## Nb2W3Ta4 (P-3m1)
GGA-PBEsol results
minimum optical phonon frequency ω<sub>min</sub> at the Γ point (imaginary modes negative): 93.17 cm-1

## TaAu (P4/nmm)
GGA-PBEsol results
remark: doubtful: the cell is unstable against strain in DFT
C11: 205.8 GPa
C12: 278.4 GPa
C13: 164.2 GPa
C33: 336.6 GPa
C44: 87.41 GPa

## Sr<sub>2</sub>Sc<sub>2</sub>O<sub>5</sub> (strontium scandium oxide) (C2/m, #12), at p = 5 GPa
SevenNet-0 (machine-learned potential) results
cell volume per atom: 13.8 Å³/atom

## Ta-V-Mo-Ir compound TaVMoIr (F-43m, #216)
r²SCAN results
DOS within ~0.2 eV of E<sub>F</sub>: 0.855 states/eV per atom
⟨v<sub>F</sub>⟩: 3.210 10⁵ m/s
unscreened plasma energy averaged over polarisation directions: 4.109 eV
direction-averaged ρλ: 10.81 10⁻¹⁶ Ω m²

## K4H4Te3S (P1)
GGA-PBEsol results
density ρ: 3.036 g cm⁻³
⟨d<sub>NN</sub>⟩: 2.103 angstrom
lattice parameter a: 5.655 angstrom
unit-cell parameter b: 7.801 angstrom
lattice constant c: 8.012 angstrom
average distance from Te to the nearest atom: 2.728 angstrom

## In<sub>4</sub>BiSb<sub>3</sub> (indium bismuth antimonide) (P-43m, #215)
PET-OMAD-S (machine-learned potential) results
polycrystalline shear wave velocity: 1.812 km/s
Debye temperature from elastic constants: 183.3 K

## MgTeO<sub>4</sub> (I-4, #82)
GGA-PBEsol results
m<sub>e</sub>*: 0.77 m0

## β-PtI<sub>2</sub>
GGA-PBEsol results
remark: doubtful: differences from other cells or methods may come from unequal k-meshes, smearings or other settings
total (electronic + ionic) dielectric constant: 13.3

## TiTaC (titanium tantalum carbide) (P2<sub>1</sub>/m, #11)
HSE results
DOS within ~0.2 eV of E<sub>F</sub>: 0.465 states/eV per atom

## HgAg<sub>2</sub>Cl<sub>2</sub>Br<sub>2</sub> (C2, #5), +1.12% shear deformation between [001] and [010]
DD-PBE0 results
calculated electronic band gap: 3.30 eV

## Cu<sub>2</sub>La<sub>6</sub>SiGeSe<sub>14</sub> (P3, #143), -3.6% [1-100] uniaxial strain
r²SCAN results
cell volume per atom: 25.5 Å³/atom

## W-Mo compound WMo (C2/m, #12)
HSE results
DOS within ~0.2 eV of E<sub>F</sub>: 0.378 states/eV per atom

## chalcopyrite BeGeN<sub>2</sub>, biaxial ε<sub>∥</sub> = +2.4%, (001) plane
DFT-LDA results
total energy per atom referenced to zero strain: 10.48 meV per atom
avg. in-plane stress (+ = tension): 7.905 GPa

## ZnHfO<sub>3</sub> (zinc hafnium oxide) (R3c, #161)
mBEEF results
remark: doubtful: it includes the strain energy of another functional's geometry
formation enthalpy: -2.87 eV per atom

## rhombohedral Bi<sub>2</sub>Te<sub>3</sub> (R-3m, #166), +1.5% [11-20] uniaxial strain
r²SCAN+rVV10 results
cell volume per atom: 35.1 Å³/atom
experiment: unstrained Bi2Te3 (R-3m): volume = 33.95 Å³/atom (diffraction)

## B2 ZnY (Pm-3m, #221), at p = 2 GPa
PET-OMAD-S (machine-learned potential) results
speed of sound (longitudinal, polycrystalline): 4.249 km/s
polycrystalline shear wave velocity: 2.298 km/s
Debye temperature from elastic constants: 276.1 K
experiment: ZnY (Pm-3m): Debye temperature = 307 K (from the elastic constants, on a single crystal)

## Ir-Rh compound Ir<sub>7</sub>Rh (Fm-3m, #225)
OFR2 results
cell volume per atom: 14.1 Å³/atom

## Pb<sub>4</sub>SSe<sub>2</sub>Te (P4/mmm, #123)
HLE17 results
m<sub>e</sub>*: 0.20 m0

## InB<sub>3</sub>P<sub>4</sub> (P-4m2, #115)
r²SCAN results
cell volume per atom: 14.5 Å³/atom

## Ti-Pd compound TiPd<sub>2</sub> (I4/mmm, #139)
HSE results
minimum optical phonon frequency ω<sub>min</sub> at the Γ point (imaginary modes negative): 138.2 cm-1

## Cd<sub>4</sub>SSe<sub>3</sub> (Pmn2<sub>1</sub>, #31), at p = 4.5 GPa
r²SCAN results
remark: without LO-TO splitting
highest optical phonon frequency at Γ: 297 cm-1

## Rb<sub>2</sub>AuAgS<sub>2</sub> (rubidium gold silver sulfide) (C2/m, #12)
PET-OMAD-S (machine-learned potential) results
minimum optical phonon frequency ω<sub>min</sub> at the Γ point (imaginary modes negative): 26.11 cm-1

## NaGeCl<sub>3</sub> (R3c, #161)
r²SCAN results
formation enthalpy: -1.38 eV per atom

## In4SeS3 (Cm), -1% biaxial strain in the (100) plane
vdW-DF3-opt2 results
calculated electronic band gap: 0.71 eV

## Ag<sub>2</sub>NaKC<sub>4</sub>N<sub>4</sub> (P2/m, #10)
GGA-PBEsol results
remark: doubtful
hole effective mass m<sub>h</sub>* harmonically averaged over directions: 2.220 m0

## Fr2In2I3Br (Pm)
GGA-PBEsol results
maximum phonon frequency at Γ (simulation cell): 76.76 cm-1

## CdHe<sub>2</sub>SnF<sub>6</sub> (Fm-3m, #225)
DSH results
calculated electronic band gap: 10.27 eV

## HgCd<sub>4</sub>S<sub>4</sub>Te (Imm2, #44), biaxial ε<sub>∥</sub> = -1%, (001) plane
DD-r²SCANH+SOC results
calculated electronic band gap: 1.15 eV

## MgCdHg<sub>3</sub>S<sub>5</sub> (magnesium cadmium mercury sulfide) (R3m, #160)
PET-OMat-S (machine-learned potential) results
C44: 14.99 GPa
isotropic Poisson ratio (VRH): 0.348
speed of sound (longitudinal, polycrystalline): 3.600 km/s
polycrystalline shear wave velocity: 1.737 km/s
Debye temperature from elastic constants: 196.2 K

## KYSe2 (P-3m1)
GGA-PBEsol results
formation enthalpy: -1.74 eV per atom

## Sr2YScAg4Zn2 (C222)
r²SCAN results
calculated electronic band gap: 0.00 eV

## CaInN (P4/nmm), on the lattice of SrInN
PET-MAD-S 1.6 (machine-learned potential) results
minimum optical phonon frequency ω<sub>min</sub> at the Γ point (imaginary modes negative): 76.06 cm-1